Simulation summary

Task: estimate the DFT-r2SCAN result for Ru4IrCu3Al6 (Amm2) (+1.5% shear strain between [001] and [010]).
Answer: mean nearest-neighbour distance 2.523 Å, shortest bond length from Al to its first coordination sphere 2.444 Å and maximum first-shell bond length around aluminum 3.237 Å

Task: estimate the RPBE result for SnSi3 (P-4m2).
Answer: cell volume per atom 24.4 Å3/atom

Task: estimate the PET-MAD-S 1.6 (machine-learned potential) result for 2H-copper gallium oxide (P63/mmc) (+2% biaxial strain in the (0001) plane).
Answer: cell volume per atom 11.3 Å3/atom
In the lab, unstrained CuGaO2 (R-3m) shows a volume of 11.32 Å³/atom (diffraction).

Q: What does DFT-PBEsol give for PtIr3GeSi3 (Pm)?
A: The crystallographic density D_x is 13.18 g/cc, the mean nearest-neighbour distance is 2.416 Å, the a-axis length is 5.492 Å, the unit-cell edge length b is 3.453 Å, the c is 6.172 Å and the lattice angle β of the conventional cell is 90.43 °.

Task: estimate the DFT (LDA) result for body-centered cubic molybdenum.
Answer: incompressibility 297 GPa
In the lab, Mo (Im-3m) shows a bulk modulus of 260.7 GPa (ultrasonic interferometry).

Q: What does PBE+D4 give for Cs2LiGaH4F2 (C2/m) (-2% uniaxial strain along [001])?
A: The m_e* is 0.60 mₑ.

Q: What does r2SCAN+D4 give for sodium metasilicate (Cmc21) (+2% biaxial strain in the (010) plane)?
A: The calculated band gap E_g is 4.47 eV.

Q: What does DFT-PBEsol give for an atomically thin sheet of germanium selenide?
A: The lowest q = 0 optical phonon frequency ν_opt (minus sign if imaginary) is 191.1 cm-1.

Q: What does rigid-ion Morse (force field) give for SiZrO4 (I-4m2) (-2.4% biaxial strain in the (001) plane) (remark: doubtful: it relaxed to a cell whose proportions differ from the given one's by over 8%; without LO-TO splitting)?
A: The maximum zone-center phonon frequency (no LO-TO splitting) is 1078 cm-1.
Experimentally, unstrained SiZrO4 (zircon, tetragonal, I41/amd) has a highest zone-centre phonon of 1008 cm⁻¹ (Raman spectroscopy).

Task: estimate the r2SCAN+rVV10 result for Pt5S7Se3 (P3m1) (P3m1 order with 10% unlike pairs) (remark: doubtful: it includes the strain energy of another functional's geometry).
Answer: relative energy taking the P3m1 atomic ordering with 20% unlike-species pairs as zero -0.676 meV atom⁻¹

Q: What does PBE+U give for CrNb2O7 (Cm)?
A: The a-axis length is 20.46 Å, the unit-cell edge length b is 3.888 Å, the c is 12.02 Å and the lattice angle β of the conventional cell is 120.7 °.

Q: What does DFT (LDA) give for Ta2W3N5 (P-6m2) (on the lattice of V2W3N5)?
A: The calculated band gap E_g is 0.00 eV.

Q: What does PBE+D3(BJ) give for AuGaCl4 (C2/m)?
A: The average distance from the Ga site to its 6 nearest neighbors is 2.408 Å.

Q: What does DFT-r2SCAN give for SnGeSi14 (P-4m2)?
A: The a-axis length is 7.813 Å, the c is 5.512 Å, the crystallographic density D_x is 2.884 g/cc and the mean nearest-neighbour distance is 2.374 Å.

Q: What does DFT-PBEsol give for CuRh2Se4 (Fd-3m) (at 15 GPa)?
A: The N(E) within ~0.4 eV of E_F is 0.400 states/eV per atom.

Task: estimate the optB88-vdW result for Nb3SnS6Se2 (Pm).
Answer: cell volume per atom 21.8 Å3/atom

Task: estimate the PET-OMAD-S (machine-learned potential) result for Ga3V3N8 (P-6).
Answer: enthalpy of formation -0.59 eV per atom

Task: estimate the DFT-PBEsol result for Ba2TaSnO6 (P4/mmm) (+3% biaxial strain in the (001) plane).
Answer: avg. in-plane stress (+ = tension) 8.800 GPa

Task: estimate the DFT (LDA) result for WC-type niobium nitride (+0.75% biaxial strain in the (0001) plane).
Answer: cell volume per atom 10.7 Å3/atom
Experiment gives unstrained NbN (P-6m2) a volume of 10.44 Å³/atom (diffraction).

Task: estimate the PET-OMat-S (machine-learned potential) result for TiTaNb4N6 (P3m1).
Answer: cell volume per atom 10.8 Å3/atom

Q: What does DFT-PBEsol give for an atomically thin sheet of In3Al2GaSe4Te2 (+3% uniaxial strain along a shortest lattice vector) (remark: doubtful)?
A: The direction-averaged hole mass m_h (harmonic mean) is 3.598 mₑ.

Task: estimate the DFT-PBEsol result for GeSi3O8 (C2/m) (at 6 GPa).
Answer: direction-averaged hole mass m_h (harmonic mean) 1.216 mₑ

Task: estimate the DFT-PBE result for RbCa4AsO3 (P-6m2).
Answer: m_e* 0.37 mₑ

Task: estimate the PET-OMat-S (machine-learned potential) result for Ge2SSe (P4/mmm).
Answer: Hill shear modulus 34.34 GPa, polycrystalline Young's modulus (Hill) 88.32 GPa, elastic tensor component C11 111.2 GPa, elastic tensor component C12 70.35 GPa, elastic tensor component C13 23.74 GPa and elastic tensor component C33 160.5 GPa

Task: estimate the DFT-PBEsol result for HfTi2W3N6 (P3m1).
Answer: enthalpy of formation -1.04 eV per atom

Q: What does mBJ give for Pb2HfTiO6 (Amm2)?
A: The direction-averaged hole mass m_h (harmonic mean) is 0.658 mₑ.

Q: What does DFT-PBEsol give for In2GaAlAs4 (Pmm2)?
A: The maximum first-shell bond length around gallium is 2.491 Å.

Q: What does mBJ give for Pb2TiSnO6 (P4/mmm) (at 9 GPa)?
A: The calculated band gap E_g is 2.43 eV.

Q: What does MACE-MPA-0+D3(BJ) (machine-learned potential) give for diaspore (HAlO2) (Pnma)?
A: The cell volume per atom is 7.4 Å3/atom.
In the lab, it shows a volume of 7.38 Å³/atom (diffraction).

Task: estimate the DFT-PBE result for Sr2TiSnO6 (P4/mcc).
Answer: enthalpy of formation -2.66 eV per atom

Task: estimate the DFT (LDA) result for Ga3P2As (P3m1) (+2.25% uniaxial strain along [0001]).
Answer: a-axis length 3.846 Å, c 9.673 Å, crystallographic density D_x 4.637 g/cc, mean nearest-neighbour distance 2.365 Å, shortest bond length from As to its first coordination sphere 2.395 Å and maximum first-shell bond length around arsenic 2.455 Å

Task: estimate the DFT-r2SCAN result for GeSi11 (R3).
Answer: lowest q = 0 optical phonon frequency ν_opt (minus sign if imaginary) 101.4 cm-1